SevenNet-l3i5+D3(BJ) (machine-learned potential) gives Mg2In2O5 [C2/m] a bulk modulus K of 121 GPa. SevenNet-0 (machine-learned potential) predicts that Ti4Ru2CN [P-3m1] has a bulk modulus K of 253 GPa. PBE+D3(BJ) predicts that TiSSe [P-3m1] (constrained to the HfSSe lattice) has a bulk modulus K of 13 GPa. rigid-ion Morse (force field) predicts that Ca2ZrTiO6 [Pmm2] (remark: doubtful: it relaxed to a cell whose proportions differ from the given one's by over 8%) has a bulk modulus K of 157 GPa. rigid-ion Morse (force field) predicts that Mn3Co2O5 [R-3m] has a bulk modulus K of 139 GPa. PET-OMAD-S (machine-learned potential) gives Rb2Mg5Sn3 [I4/mmm] a bulk modulus K of 21 GPa. MACE-MPA-0 (machine-learned potential) predicts that CrMnPGe [Cm] (remark: doubtful: it relaxed to a cell whose proportions differ from the given one's by over 8%) has a bulk modulus K of 73 GPa. PET-MAD-S 1.6 (machine-learned potential) predicts that GaB3P4 [Cm] has a bulk modulus K of 139 GPa. rev-vdW-DF2 gives HfSSe [P3m1] a bulk modulus K of 36 GPa. MACE-MPA-0 (machine-learned potential) gives Cd2Mg3S3Se2 [R3m] a bulk modulus K of 48 GPa. GFN1-xTB (tight binding) predicts that Sn5Ge3 [P-43m] has a bulk modulus K of 63 GPa. PBEsol predicts that anatase-type SnO2 has a bulk modulus K of 155 GPa. Experimentally, SnO2 (P42/mnm) has a bulk modulus of 205 GPa. LDA gives AlGa2N3 [P3m1] a bulk modulus K of 205 GPa. PET-OMAD-S (machine-learned potential) gives Na2O [Fm-3m] a bulk modulus K of 49 GPa. In experiments on it, the bulk modulus is 55.6 GPa (synchrotron powder X-ray diffraction in a diamond anvil cell). SevenNet-0 (machine-learned potential) gives Lu3ZrS4 [Pm-3m] a bulk modulus K of 122 GPa. PBEsol predicts that ScTaO4 [P21] has a bulk modulus K of 203 GPa. PET-MAD-S 1.6 (machine-learned potential) gives InAlPAs [Pmm2] (constrained to the InAlPSb lattice) a bulk modulus K of 42 GPa. rev-vdW-DF2 gives Ni a bulk modulus K of 208 GPa. Measurements on it find a bulk modulus of 190 GPa (polycrystal, 300 K). PET-OMat-S (machine-learned potential) predicts that AgCu2Br3 [I-4m2] has a bulk modulus K of 39 GPa. SevenNet-l3i5 (machine-learned potential) gives B1 YN a bulk modulus K of 155 GPa. PBE predicts that PtGa2 [Fm-3m] (constrained to the PtSn2 lattice) has a bulk modulus K of 12 GPa. MACE-MPA-0 (machine-learned potential) gives CoNi2TeO6 [R3] a bulk modulus K of 170 GPa. PET-OMat-S (machine-learned potential) gives PtPdSi [P-43m] a bulk modulus K of 172 GPa. MACE-MPA-0 (machine-learned potential) gives WIr3O8 [Cmmm] a bulk modulus K of 248 GPa. SevenNet-l3i5 (machine-learned potential) predicts that BiGaO3 [C2/m] has a bulk modulus K of 105 GPa. MACE-MPA-0+D3(BJ) (machine-learned potential) predicts that TaSbO5 [Pmc21] (remark: doubtful) has a bulk modulus K of 189 GPa. r2SCAN predicts that Hf2SiN4 [Fd-3m] (constrained to the Ge2SiN4 lattice) has a bulk modulus K of 551 GPa. PBE+D3(BJ) predicts that Al2Se2ClBr [Pmm2] has a bulk modulus K of 30 GPa. MACE-MPA-0 (machine-learned potential) predicts that GaCu2InO4 [C2/m] has a bulk modulus K of 126 GPa. GFN1-xTB (tight binding) predicts that Pb4SnSe5 [I4/mmm] has a bulk modulus K of 99 GPa. MACE-MPA-0 (machine-learned potential) gives FeNbO4 [Cmcm] a bulk modulus K of 75 GPa. PET-MAD-S 1.6 (machine-learned potential) predicts that ordered Al0.25Ga0.75Bi [P-43m] has a bulk modulus K of 41 GPa.